Task: estimate the r2SCAN result for BaMnAgAs2 (I-4m2).
Answer: mass density 6.27 g/cm^3, E_coh per atom 3.51 eV/atom and DOS(EF) 0.258 per eV per atom

Q: What does r2SCAN give for Sc2Ti2B5C (P3m1)?
A: The formation energy is -0.93 eV/atom.

Q: What does r²SCANh give for potassium uranium vanadium oxide (KUVO6) (Cmme)?
A: The volume is 19.7 Å³ per atom.
Experiment gives KUVO6 (P21/c) a volume of 15.65 Å³/atom (diffraction).

Task: estimate the r2SCAN result for uranium gold silicide (UAu2Si) (Cmcm).
Answer: largest site-resolved magnetic moment 2.61 μ_B, saturation magnetization 0.00 T, modulus of the electron spin polarization P(EF) 0.0 % and min(E_non-FM) − EFM -23 meV per magnetic atom

Q: What does r²SCAN+rVV10 give for strontium calcium chloride (SrCa2Cl6) (Immm)?
A: The volume is 25.8 Å³ per atom.

Task: estimate the r²SCAN+rVV10 result for calcium vanadium oxide (CaV2O6) (C2/c).
Answer: volume 11.8 Å³ per atom

Task: estimate the r2SCAN result for Be4BP (I4_1/amd).
Answer: volume 9.6 Å³ per atom

Task: estimate the r2SCAN result for sodium nickel oxide (Na4NiO4) (P4_2/nmc).
Answer: volume 15.6 Å³ per atom

Task: estimate the PBEsol+DMFT at 600 K with a fixed double counting result for sodium zirconium titanium sulfide (Na11Zr8Ti2S24) (C2/m) (double counting: fixed, kelvin: 600).
Answer: magnetic-ion character at the poorer band edge in DMFT, set to 0 if gapless or if a wide band determines the gap 0.0 %

Q: What does LDA give for lithium platinum sulfide (Li2PtS2) (Immm) (compare: mixture)?
A: The V0 (LDA) is 17.19 Å³ per atom and the LDA-calculated formation enthalpy ΔHf at 0 K is -0.926 eV/atom.

Q: What does diffusion Monte Carlo on cohesion (with LDA's fixed nodes, against r²SCAN) give for Be2PN3 (Cmc2_1)?
A: The diffusion Monte Carlo correction to the cohesive energy is -0.12 eV/atom.

Task: estimate the r2SCAN result for Co2RhPt2 (I4/mmm).
Answer: volume 13.5 Å³ per atom

Q: What does r2SCAN give for MnRhH3 (R-3c)?
A: The magnetic moment per atom is 0.00 μB/atom.

Task: estimate the r²SCAN+U result for BaFeO3 (P63/mmc).
Answer: mass density 6.13 g/cm^3, energy relative to competing phases 28 meV per atom and DOS(EF) 0.08 per eV per atom
When BaFeO3 (perovskite type) is measured, the density is 6.303 g/cm³ (X-ray cell volume).

Task: estimate the G0W0@r²SCAN result for magnesium sulfide (MgS4) (C2).
Answer: smallest direct quasiparticle gap from G0W0 on top of r2SCAN 4.07 eV and ΔEg (direct minus fundamental, G0W0 from r²SCAN) 0.43 eV

Q: What does r2SCAN give for Cr5TeI8 (C2/m)?
A: The volume is 34.5 Å³ per atom.